First-principles data

| formula | space group | system | functional | remark | calculated band gap [eV] | experiment |
|---|---|---|---|---|---|---|
| C2N2S2Se | Pnma | - | rVV10 | - | 1.8 | - |
| Sc6WO12 | R-3 | -2% uniaxial strain along [1-100] | r2SCAN | - | 3.6 | - |
| alpha-tetrathiafulvalene (C6H4S4) | - | at 4 GPa | HSE06+D3(BJ) | - | 1.8 | - |
| HfTiAg3 | P4mm | - | SCAN+rVV10 | - | 0.0 | - |
| Sc2GaSb | Cmcm | -3.6% uniaxial strain along [001], other dimensions held | HSEsol | - | 0.0 | - |
| Zr2VCr2N5 | R3m | on the lattice of Ti2VCr2N5 | r2SCAN | doubtful | 0.0 | - |
| B7N3P3As | Imm2 | +0.8% uniaxial strain along [001] | HSE06 | - | 1.2 | - |
| Na2ZnBr4 | Cmmm | +2% biaxial strain in the (001) plane, other dimensions held | MGGAC | - | 4.5 | - |
| ordered Sr2InAg3Sn1.5Ge2.5 | Fmm2 | - | r2SCAN+SOC | - | 0.0 | - |
| fergusonite GdNbO4 | - | - | PBE0 | doubtful: the k-points may have missed a band edge, or a crossing of bands | 5.9 | optical gap 4.93 eV (from a fit that allows for excitons, at an unstated temperature, by diffuse reflectance, on a powder) |
| InB3N4 | Amm2 | +0.75% biaxial strain in the (010) plane | TPSS | - | 0.6 | - |
| CsAgF6 | R-3 | - | HSE06 | - | 4.0 | - |
| HfSn4Se10 | P-3m1 | -0.5% biaxial strain in the (0001) plane | HSE06@PBE | - | 1.2 | - |
| LiMgFeO3 | Imm2 | -0.75% uniaxial strain along [001] | HSE06 | - | 3.4 | - |
| CO2 | Cmce | - | evGW0@PBEsol | - | 10.8 | - |
| HgSnBi2 | Fm-3m | at 4.5 GPa | PBEsol | - | 0.0 | - |
| Mo2S2SeTe | - | sheet, +2.4% biaxial strain in its plane | HSE06 | - | 1.6 | - |
| ordered Mg0.25Cd0.25Hg0.5Se | Pmm2 | - | TPSSh | - | 0.9 | - |
| LiTaTe2 | P63/mmc | - | MN12-SX | - | 1.0 | - |
| ordered SnS0.5Se1.5 | Pmm2 | - | HSEsol | - | 0.0 | - |
| TaCrPt6 | P-6m2 | - | PBEsol+DMFT | - | 0.0 | - |
| TiTaO4 | P2/c | - | HSE06 | doubtful | 1.6 | - |
| Rb2LiAuH6 | I4/mmm | +0.5% uniaxial strain along [100] | PBEsol+D3 | - | 2.5 | - |
| Al2PAs | R3m | - | evGW0@r2SCAN | - | 2.2 | - |
| PtV2SnS8 | P2/m | - | optB86b-vdW | - | 0.0 | - |
| Bi3GaS3Te3 | Pm | +2.4% biaxial strain in the (001) plane | HSE06 | - | 1.1 | - |
| ordered MgZr0.5Hf0.5N2 | P2/m | - | PBEsol | - | 1.0 | - |
| CrPt4AuP | P4/mmm | - | HSE06 | - | 0.0 | - |
| BaLaMnRuO6 | I-4 | - | r2SCAN | - | 0.0 | - |
| Cd6SnS3Se4 | Cm | -2% biaxial strain in the (001) plane | BLYP | - | 0.0 | - |
| SbAl7P2As6 | Pm | - | PBEsol | - | 0.0 | - |
| MgSc2SiN4 | I-42m | - | HSE06 | - | 3.6 | - |